First-principles data

BaSr2Sn3O9 in P4/mmm, +1.6% biaxial strain parallel to (001)
functional: PBEsol
mean atomic volume: 13.9 Å^3/atom

VNiCu in Imm2, +3% uniaxial strain along [001]
functional: PBEsol
mean atomic volume: 11.5 Å^3/atom

Bi4O4TeSe in Cmmm, uniaxial strain ε = +1% along [010]
functional: MACE-MPA-0 (machine-learned potential)
mean atomic volume: 20.0 Å^3/atom

W4MoCAs4 in P3m1, -0.75% biaxial strain parallel to (11-20)
functional: PET-MAD-S 1.6 (machine-learned potential)
mean atomic volume: 14.7 Å^3/atom

Al2NP in P3m1, at 4.5 GPa
functional: PET-OMAD-S (machine-learned potential)
mean atomic volume: 14.4 Å^3/atom

Sn3PtSe8 in C2/m
functional: rev-vdW-DF2
mean atomic volume: 25.0 Å^3/atom

Ru3Mo in Pmmm
functional: rev-vdW-DF2
mean atomic volume: 14.1 Å^3/atom

Sr2HfTiO6 in P4/mmm
functional: r2SCAN
mean atomic volume: 13.0 Å^3/atom

VSnS4 in P3m1, -1% biaxial strain parallel to (0001)
functional: PBE+D3(BJ)
mean atomic volume: 19.6 Å^3/atom

Li2PdIn in F-43m
functional: PET-OMAD-S (machine-learned potential)
mean atomic volume: 15.7 Å^3/atom

γ-germanium(IV) nitride in Fd-3m
functional: LAK
mean atomic volume: 10.2 Å^3/atom

rutile GeO2 in P42/mnm, started as rutile
functional: rigid-ion Morse (force field)
mean atomic volume: 9.4 Å^3/atom
experiment: volume 9.23 Å³/atom (diffraction)

KEuHfNbO6 in F-43m
functional: PET-OMat-S (machine-learned potential)
mean atomic volume: 13.7 Å^3/atom

InGaSSe in R3m, -1.6% biaxial strain parallel to (0001)
functional: MACE-MPA-0+D3(BJ) (machine-learned potential)
mean atomic volume: 25.5 Å^3/atom

ThCu2H2 in P6/mmm
functional: SevenNet-0 (machine-learned potential)
mean atomic volume: 12.4 Å^3/atom

HfVO4 in Cmmm, uniaxial strain ε = -0.5% along [001]
functional: PET-OMat-S (machine-learned potential)
mean atomic volume: 11.5 Å^3/atom

Mg7Li in P-6m2
functional: PBE+D4
mean atomic volume: 22.1 Å^3/atom

ordered Zr0.25Hf0.75Si in Pm, -1.2% biaxial strain parallel to (001)
functional: PET-OMat-S (machine-learned potential)
mean atomic volume: 17.1 Å^3/atom

Sr3Zr2SnO9 in P4/mmm
functional: r2SCAN
mean atomic volume: 14.0 Å^3/atom

GeBiInTe4 in I-4m2, at 4 GPa
functional: PBEsol
mean atomic volume: 30.0 Å^3/atom

KBiF4 in Cmmm
functional: r2SCAN
mean atomic volume: 20.3 Å^3/atom

gamma-cuprous chloride
functional: PBEsol+U
mean atomic volume: 18.6 Å^3/atom
experiment: volume 19.90 Å³/atom (diffraction)

YTi2CoH6 in Amm2
functional: MACE-MPA-0 (machine-learned potential)
mean atomic volume: 8.6 Å^3/atom

Ga2PN in P-4m2
functional: PBEsol
mean atomic volume: 15.8 Å^3/atom